In₅BN₆ (P31m, No. 157) by GGA-PBEsol → volume 13.4 Å³/atom
NaTl₂Bi (Fm3̄m, No. 225) by LAK → volume 33.8 Å³/atom
InS (C2/m, No. 12), (010) plane strained biaxially by +2% by LDA → volume 22.7 Å³/atom; vs experiment: unstrained InS (Pnnm): volume 23.29 Å³/atom (diffraction)
SnSi₃Ge₄ (P4̄3m, No. 215), (001) plane strained biaxially by +1% by GFN1-xTB (tight binding) → volume 24.3 Å³/atom
TaNbCN (P4/mmm, No. 123) by r²SCAN → volume 10.9 Å³/atom
CaBi₂Pb (P4/mmm, No. 123) by GGA-PBEsol → volume 29.5 Å³/atom
HfWAg₂S₄ (P3m1, No. 156), at 1 GPa by MACE-MPA-0 (machine-learned potential) → volume 18.8 Å³/atom
NiAs-type SnCu (P6₃/mmc, No. 194), +2.25% [0001] uniaxial strain by GGA-PBEsol → volume 18.5 Å³/atom; vs experiment: unstrained SnCu (P63/mmc): volume 19.33 Å³/atom (diffraction)
InGaAl₂P₄ (Pm, No. 6) by PET-MAD-S 1.6 (machine-learned potential) → volume 21.7 Å³/atom
Ba₃CdCrO₆ (R3̄c, No. 167) by PBE+U → volume 16.1 Å³/atom
Al6P5As (P3m1), at 2 GPa by GFN1-xTB (tight binding) → volume 20.9 Å³/atom
Mg₄Mn₆O₁₃ (I4̄3m, No. 217) by PBE+U → volume 14.4 Å³/atom
MgCu₆Zn (P4/mmm, No. 123) by CHGNet 0.3.0 (machine-learned potential) → volume 12.8 Å³/atom
PtPdNi₂Ge₄ (Pm, No. 6), -3% [001] uniaxial strain by GGA-PBE → volume 15.2 Å³/atom
SnGeO₄ (Pmn2₁, No. 31) by rigid-ion Morse (force field) → volume 10.6 Å³/atom
GaAlP₂ (P3m1, No. 156) by BLYP → volume 22.2 Å³/atom
MgSnN2 (R3m) by revPBE+D3(BJ) → volume 14.0 Å³/atom
Fe₃Co₃Ga₂C (P4mm, No. 99), (001) plane strained biaxially by +0.5% by PET-OMat-S (machine-learned potential) → volume 11.2 Å³/atom
monoclinic HfMo₂O₈ (C2/c, No. 15), (001) plane strained biaxially by +1% by GGA-PBEsol → volume 12.9 Å³/atom
NbTi₃O₈ (C2/m, No. 12), (001) plane strained biaxially by -3% by GGA-PBEsol → volume 10.4 Å³/atom
HgZn₃S₃Se (P3m1, No. 156) by GGA-PBE → volume 22.6 Å³/atom
MoWO₆ (Amm2, No. 38), (001) plane strained biaxially by -0.8% by GGA-PBE → volume 14.3 Å³/atom
WSeTe (P6̄m2, No. 187), (0001) plane strained biaxially by -0.75% by rev-vdW-DF2 → volume 23.4 Å³/atom
CdIn2Se4 (C2) by PET-MAD-S 1.6 (machine-learned potential) → volume 29.3 Å³/atom